Calculated properties

Within r2SCAN, Cu1 Hf1 Li1 S1 Se2 (space group Cmcm) is found to have a cell volume per atom of 19.8 Å³/atom.
Na1 P2 Sb1 Se6 (space group P2₁) was studied in r2SCAN, where its cell volume per atom equals 26.9 Å³/atom.
O6 Sn2 Sr1 Zn1 (space group P3̄1m) was studied in HSE06, where its cell volume per atom equals 14.7 Å³/atom.
2H-copper scandium oxide (space group P6₃/mmc) was studied in r2SCAN, where its cell volume per atom equals 12.8 Å³/atom. Measurements on it find a volume of 12.79 Å³/atom (300 K, diffraction).
barium zirconate (space group I4/mcm) was studied in r2SCAN, where its cell volume per atom equals 14.9 Å³/atom. In the lab, BaZrO3 (Pm-3m) shows a volume of 14.73 Å³/atom (diffraction).
Within r2SCAN, Ac3 O6 Sc1 (space group R3) is found to have a cell volume per atom of 16.9 Å³/atom.
Within r2SCAN+rVV10, rubidium cadmium fluoride (space group Pm3̄m) is found to have a cell volume per atom of 16.9 Å³/atom.
Within r2SCAN, Au1 K1 Na4 (space group P4/mmm) is found to have a cell volume per atom of 34.5 Å³/atom.
Au2Zn2Sb (space group I4/mmm) was studied in PBEsol, where its cell volume per atom equals 18.3 Å³/atom.
H4 I3 N1 Na2 (space group Imm2) was studied in r2SCAN+rVV10, where its cell volume per atom equals 22.8 Å³/atom.
Br2 O4 Sr1 (space group Fddd) was studied in r2SCAN, where its cell volume per atom equals 16.7 Å³/atom.
Within r2SCAN, Li2 Ru1 Si3 (space group P6₃/mmc) is found to have a cell volume per atom of 14.1 Å³/atom.
Cu2 Ga1 Mg1 (space group Fm3̄m) was studied in r2SCAN, where its cell volume per atom equals 13.7 Å³/atom.
Au1 Sb1 Sr1 (space group P6₃/mmc) was studied in r2SCAN+rVV10, where its cell volume per atom equals 27.7 Å³/atom. When Au1 Sb1 Sr1 (P63/mmc) is measured, the volume is 27.40 Å³/atom (diffraction).
Zn2PCl (space group Pmc21) was studied in r2SCAN+rVV10, where its cell volume per atom equals 21.4 Å³/atom.
ordered ZnTe₀.₂₅S₀.₇₅ (space group I4̄2m) (non-spin-polarized) was studied in r2SCAN, where its cell volume per atom equals 21.6 Å³/atom.
rhombohedral lithium niobate (space group R3c) was studied in PBE0, where its cell volume per atom equals 10.5 Å³/atom. When it is measured, the volume is 10.63 Å³/atom (293 K, diffraction).
Within r2SCAN, Al3 B1 Ca1 (space group I4mm) is found to have a cell volume per atom of 16.5 Å³/atom.
Ba3 Hg3 Pt1 Sr1 (space group R3̄m) was studied in r2SCAN+rVV10, where its cell volume per atom equals 31.7 Å³/atom.
B2 C2 O11 Ta2 (space group Cm) was studied in r2SCAN+rVV10, where its cell volume per atom equals 17.2 Å³/atom.
Na1 P1 Zn1 (space group F4̄3m) was studied in r2SCAN+rVV10, where its cell volume per atom equals 18.4 Å³/atom.
Tl2ZrF6 (space group P-3m1) was studied in r2SCAN+rVV10, where its cell volume per atom equals 16.7 Å³/atom.
Y3Co (space group Pnma) was studied in r2SCAN, where its cell volume per atom equals 26.4 Å³/atom.
O4 Sb1 Ta1 (space group C2/c) was studied in r2SCAN, where its cell volume per atom equals 13.7 Å³/atom. When O4 Sb1 Ta1 (Pnna) is measured, the volume is 13.37 Å³/atom (diffraction).